DFT results

## Li8Po3Te in Pm-3m
DFT (PBEsol) results
average high-frequency dielectric constant: 5.709
orientationally averaged refractive index in the long-wavelength limit: 2.389
birefringence Δn (ne − no): 0.000

## C54 RuAl2
GW (G0W0@HSE06) results
theoretical bandgap: 1.10 eV
expt.: band gap = 0.3 eV (polycrystal, 95% dense, Arrhenius fit of resistivity above 500 K)

## B3PAsSb in P3m1, -0.75% (0001) biaxial strain
MS-B86bl results
atomic volume: 14.4 A^3/atom

## LuFCl2 in C2/c
DFT (PBEsol) results
lowest q = 0 optical phonon frequency ν_opt (minus sign if imaginary): 81.63 cm^-1
average high-frequency dielectric constant: 3.663
orientationally averaged refractive index in the long-wavelength limit: 1.914

## YInNb2O8 in P2
DFT (LDA) results
remark: doubtful: it includes the strain energy of another functional's geometry
ΔE_mix vs. P2/c InNbO4 and P2/c YNbO4: 26.64 meV per atom

## SnGeSi4 in I-4m2, -2.25% biaxial strain parallel to (001), zero out-of-plane strain
DFT (PBEsol) results
E_strained − E_unstrained: 13.81 meV per atom
average of the two in-plane principal stresses (tension taken as positive): -4.498 GPa

## Rb2NaBeF6 in Fm-3m
DFT (PBEsol) results
polycrystalline longitudinal sound velocity: 4.391 km/s
polycrystalline transverse sound velocity: 2.355 km/s
Debye temperature (elastic): 328.0 K

## NaSbF6 in R-3, lattice parameters set to NaBiF6 values
PBE0@PBE results
theoretical bandgap: 8.50 eV

## Sr2CdSe2F2 in P-4m2, lattice parameters set to Ba2CdSe2F2 values
DFT (PBEsol) results
static dielectric constant: 19.3

## PtS in P4_2/mmc, [100] axis strained uniaxially by +1%
DFT (r2SCAN) results
cell length c: 6.089 Å
density ρ: 10.04 g/cm3
average nearest-neighbor distance: 2.323 Å
d_min(Pt–first shell): 2.321 Å
distance from platinum to the furthest atom in its first coordination sphere: 2.327 Å
strain averaged over the two transverse directions: -0.207 %
expt.: unstrained PtS (P42/mmc): density = 10.04 g/cm³ (298 K); unstrained PtS (cooperite, P42/mmc): a = 3.47, c = 6.12 Å

## Mg2Zn2S3Te in P3m1
PBE0 results
theoretical minimum direct energy gap: 1.799 eV

## InGaP2 in P3m1
DFT (PBEsol) results
theoretical bandgap: 0.61 eV
expt.: Ga0.5In0.5P (alloy, F-43m): band gap = 1.9 eV (298 K, direct, disordered, lattice-matched to GaAs, spectroscopic ellipsometry)